Calculated properties

Formula & Symmetry & Method & Result & expt. \\
\hline
C10H5BrO3 & P-1 & r²SCAN+rVV10 & hole effective mass at 29° from the b axis 5.0 m_0; hole effective mass m_h* at 23° to the [11−1] axis 7.0 m_0; hole effective mass m_h* at 6° to the [1−11] axis 29 m_0 & - \\
OsSrLi2Cl8 & P-1 & r²SCAN+rVV10 & hole effective mass m_h* at 20° to the [1−10] axis 9.8 m_0; hole effective mass m_h* at 19° to the [110] axis 19 m_0 & - \\
Pd3K8H8 & C2/m & r²SCAN & effective hole mass along a direction tilted 13° from the normal to the b–c plane 2.4 m_0; hole eff. mass (13° from c) 6.2 m_0; hole effective mass along b 10 m_0 & - \\
C16H24Mn2N2O10 & P-1 & r²SCAN+rVV10 & hole effective mass m_h* at 10° to the [110] axis 3.1 m_0; hole effective mass m_h* at 2° to the [1−10] axis 8.7 m_0 & - \\
K2Pu2ZrSe6 & C2/m & r²SCAN+rVV10 & a-axis hole mass m_h,a 0.28 m_0; hole effective mass along b 0.85 m_0; hole effective mass perpendicular to the ab plane 16 m_0 & - \\
C11H20Cl3NO3 & P21 & r²SCAN+rVV10 & hole effective mass along b 2.7 m_0 & - \\
NpY3Cs4Te8 & R-3m & r²SCAN+rVV10 & hole effective mass in the ab plane 0.67 m_0; effective mass of holes in the c direction 3.7 m_0 & - \\
phosphorus (P) & P-3m1 & r²SCAN+rVV10 & hole effective mass in the ab plane 4.2 m_0; effective mass of holes in the c direction 0.20 m_0 & P (black phosphorus, Cmce): hole mass 0.166 m_e (single crystal, cyclotron mass, field perpendicular to bc plane, 10.4 meV, cyclotron resonance); P (orthorhombic black phosphorus, Cmce): hole mass -0.05 m_e (single crystal, along c, 5 K, ARPES) \\
PdCuBiTe3 & P212121 & r²SCAN+rVV10 & a-axis hole mass m_h,a 0.50 m_0; effective mass of holes in the c direction 0.74 m_0; hole effective mass along b 1.9 m_0 & - \\
Al2GaInS6 & C2/c & r²SCAN & hole effective mass m_h* at 26° to the [101] axis 1.1 m_0; hole effective mass along b 2.3 m_0; hole effective mass m_h* at 13° to the [10−1] axis 7.0 m_0 & - \\
CsK2InCl4 & P2/m & r²SCAN+rVV10 & hole eff. mass (4° from c) 2.6 m_0; hole effective mass along b 7.1 m_0; effective hole mass along a direction tilted 4° from the normal to the b–c plane 23 m_0 & - \\
BiAl2SbO8 & Cmmm & r²SCAN & a-axis hole mass m_h,a 1.1 m_0; hole effective mass along b 1.6 m_0; effective mass of holes in the c direction 1.9 m_0 & - \\
GaLaBa2S5 & Cmc21 & r²SCAN+rVV10 & hole effective mass along b 0.46 m_0; a-axis hole mass m_h,a 3.3 m_0; effective mass of holes in the c direction 6.0 m_0 & - \\
TiHfCa2N4 & P2/m & r²SCAN & hole effective mass at 5° from the a axis 0.33 m_0; hole effective mass along b 0.40 m_0; m_h at 5° to the (001) plane normal 0.93 m_0 & - \\
Ba2HfF8 & Pnma & r²SCAN & effective mass of holes in the c direction 33 m_0; hole effective mass along b 34 m_0 & - \\
NaTeO2Br & P21/m & r²SCAN & hole effective mass m_h* at 12° to the [10−1] axis 0.73 m_0; hole effective mass along b 1.4 m_0; hole effective mass m_h* at 7° to the [101] axis 2.1 m_0 & - \\
Ag10Si3S11 & P-1 & r²SCAN & hole effective mass at 16° from the a axis 0.85 m_0; hole effective mass m_h* at 2° to the [10−1] axis 2.1 m_0; m_h* (3° from b*) 13 m_0 & - \\
HgCa2Tl3F9 & P-3m1 & r²SCAN & hole effective mass in the ab plane 13 m_0; effective mass of holes in the c direction 19 m_0 & - \\
Ba3ScSb3 & P21/c & r²SCAN+rVV10 & hole effective mass along b 1.1 m_0; m_h at 18° to the (001) plane normal 1.4 m_0; hole effective mass at 18° from the a axis 4.8 m_0 & - \\
BaYAlTe4 & P21/m & r²SCAN+rVV10 & hole effective mass along b 0.24 m_0; hole effective mass perpendicular to the ab plane 1.8 m_0; a-axis hole mass m_h,a 2.5 m_0 & - \\
Cs2SiAs2 & Ibam & r²SCAN+rVV10 & effective mass of holes in the c direction 0.43 m_0; hole effective mass along b 1.3 m_0; a-axis hole mass m_h,a 1.6 m_0 & - \\
C7H4N2O2 & P212121 & r²SCAN+rVV10 & a-axis hole mass m_h,a 3.3 m_0; effective mass of holes in the c direction 15 m_0; hole effective mass along b 29 m_0 & - \\
TiRb2I4Cl2 & C2/m & r²SCAN+rVV10 & hole effective mass along b 0.58 m_0; effective hole mass along a direction tilted 20° from the normal to the b–c plane 4.3 m_0; hole eff. mass (20° from c) 5.9 m_0 & - \\
lead sulfide (PbS) & Cmcm & r²SCAN+rVV10 & a-axis hole mass m_h,a 0.18 m_0; effective mass of holes in the c direction 0.18 m_0; hole effective mass along b 1.9 m_0 & PbS (Fm-3m): hole mass 0.1 m_e, hole mass 0.1 m_e (approximate) \\